DFT results

epsilon-Fe2N-type W₂C, boron-for-carbon substitution (B_C) (site 1 of 2), 1/9 substitution / PBEsol / density of states within about 0.4 eV of the Fermi level 0.537 states/eV per atom
Co2GeSi (space group P21), (100) surface, 13.6 Å film / PW91 / work function 4.4 eV
magnesium zinc cadmium telluride Mg₃Zn₂CdTe₆ (space group P31m), (10-10) slab, 6.7 Å thick film / PBEsol / electron affinity 3.4 eV
niobium tungsten telluride NbWTe₄ (space group P-6m2), neutral vacancy on the tungsten sublattice (V_W), 24-site supercell / rev-vdW-DF2 / density of states within about 0.4 eV of the Fermi level 0.727 states/eV per atom
rubidium yttrium sulfide RbYS₂ (space group R-3m) / PBE / computed smallest direct gap 2.990 eV
rhombohedral perovskite LaAlO₃(11-20) surface, 8.0 Å thick film / PBE+D3 (remark: doubtful: it includes the strain energy of another functional's geometry) / surface energy 1.6 J/m²
Mn₂VPO₇ (space group Cm) / PBEsol / energy of formation -2.1 eV per atom
tetragonal SrTiO₃ (space group I4/mcm), neutral vacancy on the oxygen sublattice (V_O) (6-fold site), 40-site supercell / PBEsol / computed widest gap near the Fermi level 2.237 eV / computed gap between filled and empty levels 0.000 eV [measured: SrTiO3 (perovskite, I4/mcm): band gap 3.25 eV (single crystal, 8 K, time-gated photoluminescence)]
lead selenide PbSe (space group Cmcm), ultrathin sheet, thickness 1 layer / LDA / computed smallest direct gap 1.159 eV [measured: bulk PbSe (rocksalt, Fm-3m): smallest direct gap 0.29 eV (300 K, direct)]
AlBSb₂ (space group R3m) / PET-MAD-S 1.6 (machine-learned potential) / volume 24 Å³ per atom
fcc Au / LDA / volume 17 Å³ per atom [measured: volume 16.96 Å³/atom (diffraction)]
SnSb₂Te₄ (space group R-3m), neutral antisite tellurium on the tin sublattice (Te_Sn), 28 atoms per supercell, pure elements as reference / PET-OMat-S (machine-learned potential) (remark: doubtful: it includes the strain energy of another functional's geometry) / defect formation energy 1.3 eV
titanium tantalum silicide TiTaSi₄ (space group F222), gallium-for-silicon substitution (Ga_Si) (14-fold site), 1/24 substitution / PBEsol / density of states within about 0.4 eV of the Fermi level 0.265 states/eV per atom
intermetallic PtHgPb₄(100) surface (space group I422), 11.3 Å thick film / revPBE / work function 3.7 eV
magnesium lead oxide MgPbO₂ (space group P4/nmm), (100) slab, 8.0 Å thick film / PBEsol / mean distance to the nearest neighbour 2.108 Å / distance between the film's outermost nuclei 5.958 Å / shortest distance between two atoms 1.983 Å
monoclinic GaTe (space group C2/m) / HSE06@PBE / computed smallest direct gap 1.270 eV [measured: band gap 1.69 eV (298 K)]
indium gallium nitride In₃GaN₄ (space group P3m1), neutral vacancy on the indium sublattice (V_In) (site 1 of 3), 32 atoms per supercell, pure elements as reference / revPBE+D3(BJ) (remark: doubtful: it includes the strain energy of another functional's geometry) / defect formation energy 6.5 eV
Ti₂CN(11-20) surface (space group R-3m), 7.6 Å thick film / WC / density of states within about 0.2 eV of the Fermi level 0.347 states/eV per atom
ZnSnN2 (space group P-6m2), (11-20) surface, 7.4 Å film / PBE / work function 4.5 eV [measured: ZnSnN2 (Pna21): work function 4.04 eV (film, (001) face, UPS)]
lithium tantalum niobium oxide Li₂TaNbO₆ (space group R3) / PBE (remark: doubtful: it includes the strain energy of another functional's geometry) / energy of formation -2.7 eV per atom
HgZnSSe(11-20) surface (space group P3m1), 8.1 Å thick film / r2SCAN / ionization potential 6.1 eV
intermetallic HfTi₃(100) surface (space group Imm2), 6.0 Å thick film / PBEsol (remark: doubtful) / density of states within about 0.2 eV of the Fermi level 1.272 states/eV per atom
intermetallic Li₅Sn₂ (space group R-3m) / PBEsol / energy of formation -0.4 eV per atom [measured: formation enthalpy -282 kJ/mol (δ)]
gallium aluminum phosphide Ga₂AlP₃ (space group P3m1), (11-20) slab, 5.7 Å thick film / LDA / ionization potential 5.7 eV